First-principles data

[r2SCAN] CoAgCu4 in R-3m: magnetization M = 0.33 Bohr magnetons per atom
[vdW-DF-C09] wurtzite indium antimonide in P6_3mc, hexagonal, Cmc21 symmetry before relaxation: bulk modulus B = 42 GPa; vs lab value: InSb (zincblende, F-43m): bulk modulus 45.6 GPa (ultrasonic)
[PBEsol] Ag3Cu3SnSb in Pmm2, at 16 GPa: density of states N(E) averaged over approximately E_F ± 0.2 eV = 0.208 states/eV per atom
[PBEsol] rhombohedral LaAlO3 in R-3c, +0.75% uniaxial strain along [11-20]: E_strained − E_unstrained = 0.323 meV atom⁻¹, uniaxial normal stress (compression negative) = 1.826 GPa
[rigid-ion Morse (force field)] Ba3ZrSn2O9 in P-3m1: mean atomic volume = 14.3 Å³/atom
[PBE] ordered AlP0.5As0.5 in R3m, rhombohedral (remark: doubtful: it includes the strain energy of another functional's geometry): heat of formation = -0.55 eV per atom
[PBEsol] Y3Au3Sb4 in I-43d: hole conductivity effective mass (directional harmonic mean) = 0.955 m_0
[PET-OMat-S (machine-learned potential)] Sc2AlN3 in C2/m, monoclinic: bulk modulus B = 210 GPa
[PBE] ScSbSeTe2, sheet: length of lattice vector a = 4.164 Å, ⟨d_NN⟩ = 2.870 Å, separation of the outermost nuclei along the surface normal = 6.920 Å
[PBE] BiGa2N3 in P3m1, trigonal: mean atomic volume = 14.5 Å³/atom
[r2SCAN] δ-hafnium nitride: mean atomic volume = 11.5 Å³/atom; vs lab value: volume 11.53 Å³/atom (diffraction)
[SevenNet-0 (machine-learned potential)] stannite Cu2HgGeS4 in I-42m, +2% biaxial strain in the (001) plane: mean atomic volume = 20.7 Å³/atom; vs lab value: unstrained Cu2HgGeS4 (I-42m): volume 19.84 Å³/atom (diffraction)
[PBEsol] LaSrBi in Imm2: density of states N(E) averaged over approximately E_F ± 0.2 eV = 1.123 states/eV per atom
[EAM (force field)] ordered W0.5Mo0.5 in R3, rhombohedral, (10-10)-plane biaxial strain: -3.6%: E_strained − E_unstrained = 60.46 meV atom⁻¹, average of the two in-plane principal stresses (tension taken as positive) = -16.36 GPa
[WC] Si4GeC3 in P-43m, cubic, (001)-plane biaxial strain: +3% (remark: doubtful): density of states N(E) averaged over approximately E_F ± 0.2 eV = 0.115 states/eV per atom
[PET-OMat-S (machine-learned potential)] ordered Mg0.25Cd0.25Zn0.5O in Cm, monoclinic, [010] axis strained uniaxially by +1.5%: mean atomic volume = 13.5 Å³/atom
[PBE] Al5GaP6 in P31m: crystallographic density D_x = 2.587 g/cm3, ⟨d_NN⟩ = 2.382 Å, length of lattice vector a = 6.732 Å, unit-cell parameter c = 6.386 Å, avg. NN distance at the P site (4 neighbors) = 2.385 Å
[r2SCAN+rVV10] ordered PbS0.25Se0.75 in Pmm2, orthorhombic (remark: doubtful): hole conductivity effective mass (directional harmonic mean) = 0.133 m_0
[r2SCAN] Sn2PbSeTe2 in P3m1, trigonal (remark: doubtful): ⟨d_NN⟩ = 3.103 Å, unit-cell parameter c = 10.94 Å
[PBE0@PBE] LaYAlGaO6 in R3, rhombohedral, (0001)-plane biaxial strain: -3%: calculated smallest valence-to-conduction band gap at the same k-point = 7.692 eV
[LAK] LaAs3O8 in Cm, monoclinic: average electron effective mass = 1.36 m_0
[PBEsol] Cs2PdAgF6 in Fm-3m: density of states N(E) averaged over approximately E_F ± 0.2 eV = 0.385 states/eV per atom
[r2SCAN+rVV10] brucite MgH2O2 in P-3m1, trigonal: average electron effective mass = 0.45 m_0
[PBE] AuAg2Sn in P3m1, trigonal: lowest optical-branch frequency at the BZ center (negative for an imaginary mode) = 31.80 cm^-1
[PBE+D3] LaTe3, sheet: density of states N(E) averaged over approximately E_F ± 0.2 eV = 0.260 states/eV per atom
[PBEsol] Ru3Rh in P-6m2, hexagonal: Debye temperature from elastic constants = 538.4 K
[PBE] ordered Cd0.5Zn0.5SiO3 in R3, rhombohedral: crystallographic density D_x = 5.135 g/cm3, ⟨d_NN⟩ = 1.859 Å, length of lattice vector a = 4.890 Å, unit-cell parameter c = 15.45 Å, avg. NN distance at the Si site (6 neighbors) = 1.826 Å
[PBE] In3PSb2 in P3m1: mean atomic volume = 33.5 Å³/atom
[PBEsol] Pb2AlTaO6 in P4/mmm, tetragonal (remark: doubtful: it includes the strain energy of another functional's geometry): heat of formation = -2.37 eV per atom
[PBEsol] PdNiSn2 in Pmc2_1, orthorhombic, [010] axis strained uniaxially by +1.5%: mean atomic volume = 17.8 Å³/atom
[PBEsol] K4Pd3AuPb4 in C222, orthorhombic: heat of formation = -0.21 eV per atom
[PBEsol] vacancy-ordered double perovskite rubidium hexachlorotitanate in Fm-3m, cubic: length of lattice vector a = 9.868 Å, crystallographic density D_x = 2.982 g/cm3, ⟨d_NN⟩ = 2.595 Å; vs lab value: a = 9.94 Å (K2PtCl6 type (J1_1)), density 2.92 g/cm³ (298 K)